Calculated properties

Al2PSb (R3m), (11-20) surface, 10.3 Å film; PBEsol; surface energy 0.64 J/m2
TiGe3O8 (Immm, orthorhombic); PBE; mean electronic relative permittivity 5.328; long-wavelength refractive index (mean over directions) 2.308
YSc3InN5(010) (Imm2, orthorhombic), 9.2 Å thin film; optB88-vdW; electron affinity 3.28 eV
Ta6NbSbN8O8 (P1, triclinic); LAK (remark: doubtful: it includes the strain energy of another functional's geometry); energy of mixing from Ta3NbN4O4 and Ta3SbN4O4 in the Cm structure 1.239 meV/atom
ordered In0.5Al0.5Sb (R3m, rhombohedral); LDA; calculated band gap 0.00 eV
Cu2AlGaO4(11-20) (P-3m1, trigonal), 7.4 Å thin film; r²SCAN+D3(BJ)-ATM; surface energy 1.50 J/m2
ordered Hf0.8Zr0.2N (Immm, orthorhombic); PET-OMat-S (machine-learned potential) (remark: without LO-TO splitting); highest zone-center phonon 512 cm-1
MnP-type PdGe (Pnma), Si substituting for Ge, 25% Si; r2SCAN; lattice constant a 5.703 Å; lattice constant b 3.547 Å; lattice constant c 6.249 Å; mean distance from the doped site to its 8 nearest neighbours 2.617 Å; change in volume per atom -2.091 %
GdPd3 (Pm-3m); MACE-MPA-0 (machine-learned potential); volume 18.1 Å³/atom [experiment: volume 16.98 Å³/atom (diffraction)]
LuScNi2Sb2 (R3m); r2SCAN; lattice constant a 4.355 Å; lattice constant c 21.36 Å
ordered AlP0.4As0.6(11-20) (R3m, rhombohedral), 8.0 Å thin film; AM05 (remark: doubtful: it includes the strain energy of another functional's geometry); surface energy 0.81 J/m2
Pb3SiC2, freestanding sheet; LDA (remark: doubtful); work function 5.03 eV
HfZrO4 (P-4m2), neutral Zr-on-Hf antisite, 24-atom cell; PBE; mean outward shift of the defect site's first shell of neighbours 0.018 Å; largest shift of a host atom 0.018 Å
alpha-platinum(IV) oxide (P-3m1, trigonal), freestanding sheet, 2-layer stack; HSE06@PBE; calculated band gap 3.05 eV [experiment: PtO2 (P-3m1): band gap 1.3 eV (film, optical)]
AlCu(11-20) (P-6m2, hexagonal), 5.5 Å thin film; PBEsol; surface energy 1.32 J/m2
baddeleyite-type hafnia, substitutional fluorine on the oxygen site (4-fold site), 6.25% F doping; PBEsol; calculated widest gap near the Fermi level 3.964 eV; calculated gap between filled and empty levels 0.000 eV [experiment: undoped HfO2 (monoclinic, P21/c): band gap 5.7 eV]
NbPt2Si3 (Pmc21, orthorhombic), substitutional arsenic on the silicon site (next to 1 Nb, 5 Pt and 2 Si), 1-in-12 replacement; PBE (remark: doubtful: it includes the strain energy of another functional's geometry); substitution energy 0.66 eV
Ca2NI (R-3m, rhombohedral); HSE06@PBE; calculated band gap 3.50 eV
Al3AsSb2 (P3m1, trigonal), neutral aluminum vacancy defect (site 3 of 6), 48 atoms per supercell, pure elements as reference; r2SCAN (remark: doubtful: it includes the strain energy of another functional's geometry); formation energy 3.06 eV
LiBC5(010) (Amm2, orthorhombic), 3.8 Å thin film; RPBE (remark: doubtful: it includes the strain energy of another functional's geometry); surface energy 3.32 J/m2
ordered Mg0.5Zn0.5Se, (11-20)-oriented slab, around 8 Å thick, {110} surface in the parent cubic setting, substitutional Te on the outermost Se sites; PBEsol; ionization potential 5.80 eV
TiZrCN (R3m, rhombohedral), substitutional phosphorus on the carbon site, 1-in-7 replacement; PET-OMAD-S (machine-learned potential); substitution energy 0.84 eV
HfZr3S8 (P1); PBE (remark: doubtful: it includes the strain energy of another functional's geometry); energy of mixing from ZrS2 and HfS2 in the Pca21 structure 0.043 meV/atom
WSSe (R3m, rhombohedral), freestanding sheet, 2-layer stack; PBE+rVV10L (remark: doubtful); electron affinity 3.33 eV